Computed values

Crystal	Space group	System	Method	Mean atomic volume [Å³/atom]	observed
NaFeTiO4	Pnma	-	PBE+U	11	-
Pd (palladium)	-	-	PBE	15	volume 14.71 Å³/atom (diffraction)
chalcopyrite copper gallium diselenide	I-42d	-	PBEsol	22	volume 21.76 Å³/atom (293 K, diffraction)
YSc2N3	P-3m1	[0001] axis strained uniaxially by -2%	r2SCAN	12	-
HfZrMoN3	P3m1	+2.4% biaxial strain parallel to (0001)	LDA	11	-
Pb3ZrNb2O9	Cmm2	-	PBE	14	-
Ge2SiN4	R3m	+1.5% biaxial strain parallel to (0001)	PBE	10	-
Zn3STe2	P-3m1	-	WC	21	-
WVC2	Pmm2	-0.75% biaxial strain parallel to (100)	PBE	10	-
SO2 (sulphur dioxide)	P41212	-	SevenNet-0 (machine-learned potential)	21	SO2 (Aea2): volume 18.45 Å³/atom (143 K, diffraction)
MnCuP	Pnma	-	PET-OMat-S (machine-learned potential)	12	-
TaNb3Si3Ge	Pm	-	PBEsol	16	-
InAlSb2	R3m	-0.75% biaxial strain parallel to (0001)	PBEsol	32	-
HfZrSiGe	Pm	-1% biaxial strain parallel to (001)	r2SCAN	18	-
HfTaMoC3	C2/c	-	optB88-vdW	11	-
beta-brass (CuZn)	Pm-3m	-	PBE	13	volume 12.77 Å³/atom (diffraction)
theta-TaN	P-6m2	-1.5% biaxial strain in the (0001) plane	PBEsol	10	unstrained TaN (P-6m2): volume 10.78 Å³/atom (diffraction)
La2Au2MgSn	P3m1	-	SCAN	26	-
PdNi7	C2/m	-	PBEsol	11	-
SiGe	P63mc	-3% biaxial strain parallel to (0001)	PBEsol	20	-
MgCu2SnTe4	I-4	-	PBEsol	29	-
TmCo3As3	Pnma	-	PBE	16	-
rutile-type zirconium dioxide	-	-	RPBE	13	ZrO2 (P21/c): volume 11.88 Å³/atom (diffraction)
MnPt5Ni6	P4/mmm	+2% biaxial strain parallel to (001)	r2SCAN	13	-